| Formula | Symmetry | Case | experimental value | Method | Result |
|---|---|---|---|---|---|
| Sr3Cu2Sc2O5S2 | I4/mmm | - | - | vdW-DF3-opt2 | E_f -2.6 eV per atom |
| YCl3 (yttrium trichloride) | C2/m | - | formation enthalpy -975 kJ/mol | MACE-MPA-0 (a learned potential that was trained on PBE), at its own relaxed structure and not DFT's | E_f -2.3 eV per atom |
| monoclinic sodium nickel dioxide | - | - | - | HSE06+D3 | C33 238 GPa; C44 80.9 GPa; C66 101 GPa |
| K2WO4 (potassium orthotungstate) | C2/m | - | - | r2SCANh | calculated band gap 6.1 eV |
| rock-salt samarium(II) telluride | Fm-3m | explicit 4f valence electrons | - | PBE+U | E_f -1.7 eV per atom |
| Na2Ti2Sb2O | I4/mmm | - | Debye temperature 209 K (calorimetric, low-temperature heat capacity fit) | rVV10 | speed of sound for longitudinal waves 4.42 km/s; shear-wave speed 2.40 km/s; Debye temperature TD 286 K |
| Na3MoO4Cl | P4/nmm | at the r2SCAN geometry | - | CAM-B3LYP | calculated band gap 9.1 eV |
| MnP-type IrSi | Pnma | - | formation enthalpy -128 kJ/mol, or -0.661 eV/atom (298 K) | r2SCAN, corrected for spin-orbit coupling | E_f -0.7 eV per atom |
| 3R-zirconium(II) chloride | - | - | a = 3.38 Å (3-layer polytype) | revPBE+D3 | unit-cell edge length a 3.360 Å; unit-cell edge length c 18.898 Å |
| α-manganese(II) molybdate | C2/m | - | - | r2SCANh | calculated lowest direct bandgap 3.10 eV |
| Co2VGa | Fm-3m | - | formation enthalpy -113.6 kJ/mol (powder, 298 K, high-temperature direct synthesis calorimetry) | PBE+D3 | E_f -0.3 eV per atom |
| sulvanite Cu3NbSe4 | P-43m | - | band gap 2.13 eV (optical) | B3LYP | calculated band gap 2.7 eV |